DFT results

Crystal & Symmetry & Method & Remark & Average volume per atom [Å3/atom] & experimental value \\
\hline
K2Au2SnS4 & P-1 & rev-vdW-DF2 & - & 26.9 & volume 26.85 Å³/atom (diffraction) \\
wakefieldite (YVO$_4$) & - & PBEsol & - & 13.1 & volume 13.28 Å³/atom (diffraction) \\
GdCd$_4$O(BO$_3$)$_3$ & Cm & optB86b-vdW & - & 12.1 & volume 12.04 Å³/atom (293 K, diffraction) \\
barite-type PbSO$_4$ & - & vdW-DF3-opt2 & - & 13.3 & - \\
NaCl-type LaN & - & r2SCAN & - & 18.7 & volume 18.62 Å³/atom (diffraction) \\
CeMoO$_4$Cl & Pc & PBE0 & - & 15.9 & volume 15.71 Å³/atom (297 K, diffraction) \\
1T-HfTe$_2$ & P$\bar{3}$m1 & B3LYP & it relaxed far from the starting structure & 55.5 & - \\
PbTaSe$_2$ & P$\bar{6}$m2 & revPBE+D3 & - & 23.4 & volume 23.96 Å³/atom (diffraction) \\
D024 TiPd$_3$ & - & vdW-DF-cx & - & 14.5 & TiPd3 (Pm-3m): volume 13.94 Å³/atom (diffraction) \\
hexagonal La$_2$O$_3$ & P$\bar{3}$m1 & revPBE & - & 17.0 & La2O3 (Ia-3): volume 18.62 Å³/atom (diffraction) \\
Ni$_3$Sn$_4$ & C2/m & r2SCAN & - & 17.8 & volume 17.86 Å³/atom (diffraction) \\
monoclinic ThC$_2$ & - & HSE06+D3 & - & 15.0 & volume 14.69 Å³/atom (diffraction) \\